Simulation summary

Q: What does DFT (PBEsol) give for ordered Ba0.5Ca0.5F2 (Cmcm)?
A: The formation energy is -3.8 eV/atom.

Task: estimate the DFT-LDA result for InAgZr6 (Pm-3).
Answer: formation energy -0.2 eV/atom

Task: estimate the DFT (PBEsol) result for Au2Pt4CdMg5 (I4/mmm) (under 10 GPa pressure).
Answer: volume 15 Å³/atom

Q: What does DFT (PBEsol) give for Al4Ga3N7 (R3m)?
A: The lowest optical phonon at the zone centre (negative if imaginary) is 74.48 cm⁻¹, the mean electronic relative permittivity is 5.138, the mean lattice thermal conductivity at 300 K is 106.7 W/(m K), the lattice thermal conductivity across the c axis at 300 K is 132.8 W/(m K), the lattice thermal conductivity along the c axis at 300 K is 54.31 W/(m K) and the mean lattice thermal conductivity at 300 K with a single isotope of each element is 114.1 W/(m K).

Q: What does r2SCAN meta-GGA give for In3Zn2AlPt3Ba3 (Cm)?
A: The density of states within about 0.4 eV of the Fermi level is 0.522 states/eV per atom and the highest zone-centre vibration of the computed cell is 313.1 cm⁻¹.

Q: What does r2SCAN meta-GGA give for TaPt2 (Immm)?
A: The density is 20.01 g/cm³, the mean distance to the nearest neighbour is 2.791 Å, the lattice constant a is 2.837 Å, the lattice constant b is 3.915 Å, the lattice constant c is 8.536 Å and the mean distance from the Pt site to its 12 nearest neighbours is 2.819 Å.

Task: estimate the BLYP result for dilithium peroxide (P42/mnm).
Answer: volume 10 Å³/atom
In the lab, LiO (P63/mmc) shows a volume of 8.37 Å³/atom (diffraction).

Task: estimate the r2SCAN meta-GGA result for PdRuF6 (R-3) (+0.5% biaxial strain in the (0001) plane).
Answer: strain normal to the (0001) plane -0.451 %

Task: estimate the DFT (PBEsol) result for In7PAs6 (R3m) (-1% [11-20] uniaxial strain).
Answer: computed band gap 0.0 eV

Q: What does DFT-LDA give for Ca2SiSe2S2 (Cc)?
A: The hole mass (harmonic mean over directions) is 1.168 m_e.

Task: estimate the HSE06 hybrid DFT result for PtLa2Se (R-3m).
Answer: formation energy -1.7 eV/atom

Task: estimate the HSE06 hybrid DFT result for Ga4AlAs5 (I-4) (remark: without LO-TO splitting).
Answer: highest zone-center phonon 353 cm-1